First-principles data

At the r2SCAN level, SrScGe in I4/mmm shows a formation energy of -0.70 eV/atom. According to r2SCAN, SrYAgS₃ in C2/m has a formation energy of -1.88 eV/atom. According to HSE06+D3, Bi2O(SeO3)(SeO4) in C2/c has a formation energy of -0.94 eV/atom. According to r2SCAN, BeV₂O₆ in C2 has a formation energy of -2.59 eV/atom. According to r2SCAN, Zr3Pd3Sb4 in I-43d has a formation energy of -0.76 eV/atom. According to HSE06, beta-magnesium sulphate has a formation energy of -2.03 eV/atom. When it is measured, the formation enthalpy is -1290 kJ/mol, or -2.22 eV/atom (powder, 298.15 K, HCl solution calorimetry by Ko and Daut). At the r2SCAN level, Ti15Sn4WO40 in P-1 shows a formation energy of -2.94 eV/atom. At the r2SCAN level, Be2HfN2 in P63/mmc shows a formation energy of -1.22 eV/atom. According to r2SCAN, ScZr₄N in C2/c has a formation energy of -0.66 eV/atom. At the r2SCAN+U level, copper bismuthate in P4/ncc shows a formation energy of -1.24 eV/atom. According to r2SCAN, InAlTe₂ in I4/mcm has a formation energy of -0.47 eV/atom. According to r2SCAN, YMg₃BeB₁₅ in Pm has a formation energy of -0.21 eV/atom. At the r2SCAN level, Ti4Co7Si4 in C2/c shows a formation energy of -0.68 eV/atom. According to HSE06+D3, CdI2-type silicon disulfide has a formation energy of -0.71 eV/atom. Experiment gives SiS2 (Ibam) a formation enthalpy of -250 kJ/mol (298 K, thermochemical tables). At the PBEsol level, Mg₆CdBi in P6̄m2 shows a formation energy of -0.01 eV/atom. At the r2SCAN+U+rVV10 level, brannerite-type copper metavanadate in C2/m shows a formation energy of -1.98 eV/atom. According to r2SCAN, ScTi3Pt3AuGe4 in Pmm2 has a formation energy of -0.90 eV/atom. According to r2SCAN, Lu3NiRh2 in P4/mmm has a formation energy of -0.81 eV/atom. According to r2SCAN, ZrPtAu in I4mm has a formation energy of -0.96 eV/atom. According to r2SCAN, Y₂AlGe in P2₁/m has a formation energy of -0.79 eV/atom. At the r2SCAN+rVV10 level, Nb4Pt4In3Ga in P-43m shows a formation energy of -0.57 eV/atom. At the PBEsol level, Hf₃₂CuC₂₈S₈ in R3m shows a formation energy of -1.06 eV/atom. At the r2SCAN+rVV10 level, LiIrBe₂ in Fm3̄m shows a formation energy of -0.36 eV/atom. At the r2SCAN+U+rVV10 level, Cu3O2(O2) in P-1 shows a formation energy of -0.56 eV/atom. At the r2SCAN+rVV10 level, K₄AgAsSe in R3m shows a formation energy of -0.72 eV/atom. According to r2SCAN, PbTaSbO6 in P312 has a formation energy of -2.11 eV/atom. At the HSE06 level, lanthanum yttrium oxide in R3̄ shows a formation energy of -3.59 eV/atom. At the r2SCAN+rVV10 level, Sc2Ta2W3Re2 in P-3m1 shows a formation energy of -0.07 eV/atom. According to r2SCAN+rVV10, Zn₂SiSe₄ in I4̄ has a formation energy of -0.68 eV/atom. According to HSE06+D3, Cs₈Li₄Ga₃AlAs₈ in C2 has a formation energy of -0.72 eV/atom. At the rev-vdW-DF2 level, Rb2Li2Cu2SeS2 in I-4m2 shows a formation energy of -0.87 eV/atom. According to r2SCAN, copper(II) oxide in P4₂/mmc has a formation energy of -0.76 eV/atom. As measured, CuO (tenorite, C2/c) has a formation enthalpy of -37.6 kcal/mol (298 K).